Simulation summary

Task: estimate the DFT (PBEsol) result for La3RhAl3Sn2 [P-62m].
Answer: electron-phonon resistivity at 300 K 48.7 μΩ cm

Task: estimate the DD-r²SCANH result for Ba2SrIn4O9 [R32].
Answer: calculated band gap 4.07 eV

Task: estimate the HISS result for Al4GaN5 [Immm].
Answer: calculated smallest direct gap 5.634 eV

Task: estimate the DFT (PBEsol) result for YTl2BiSe4 [P2/m].
Answer: bulk modulus K 44 GPa

Q: What does r²SCAN+SOC give for Sc3Zn2Cd [P4/mmm]?
A: The near-Fermi-level density of states (DOS, window half-width ≈ 0.2 eV) is 0.801 states/eV per atom.

Q: What does DFT (PBEsol) give for bcc molybdenum (remark: doubtful: two programs disagree under PBEsol)?
A: The electron-phonon coupling constant λ is 0.427.
In the lab, it shows an electron–phonon coupling constant of 0.41 (by McMillan's formula, inverted McMillan formula from Tc and the Debye temperature).

Q: What does DFT (PBEsol) give for Na2Li2ZrO4 [C2/m] (remark: doubtful)?
A: The orientationally averaged effective hole mass (harmonic average) is 1.401 m₀.

Q: What does DFT (r2SCAN) give for defect stannite zinc gallium selenide [I-42m]?
A: The V/N is 24.0 Å³/atom.

Task: estimate the optB88-vdW result for AuGaTe2 [I-42d].
Answer: V/N 31.7 Å³/atom

Task: estimate the AM05 result for lithium orthoniobate [I-42m].
Answer: V/N 11.6 Å³/atom
Experimentally, Li3NbO4 (C2/m) has a volume of 9.39 Å³/atom (20 K, diffraction).

Q: What does DFT (r2SCAN) give for Zr2TaNbGe2 [Immm] ((001) in-plane biaxial strain of -1.5%)?
A: The lowest q = 0 optical phonon frequency ν_opt (minus sign if imaginary) is 121.7 cm⁻¹.

Q: What does DFT (PBEsol) give for rock-salt TaC [Fm-3m] (-1.5% uniaxial strain along [111])?
A: The lowest q = 0 optical phonon frequency ν_opt (minus sign if imaginary) is 565.6 cm⁻¹.

Q: What does MACE-MPA-0 (machine-learned potential) give for NiCu2Sn2 [P-6m2] (+2.4% [1-100]/[0001] shear strain)?
A: The strain-induced change in total energy is 0.851 meV/atom and the σ_shear is 0.680 GPa.

Task: estimate the DFT-LDA result for potassium lanthanum sulfide [P6_3/mmc].
Answer: calculated band gap 2.36 eV
Experiment gives KLaS2 (R-3m) a band gap of 3.82 eV (doped, band edge in photoluminescence excitation).

Q: What does PET-OMat-S (machine-learned potential) give for MgPb2SnTe4 [C2/m]?
A: The V/N is 32.6 Å³/atom.

Q: What does PET-MAD-S 1.6 (machine-learned potential) give for Tl2SCl6 [Immm] (in the K2SCl6 lattice) (remark: without LO-TO splitting)?
A: The ω_max(Γ) is 358 cm⁻¹.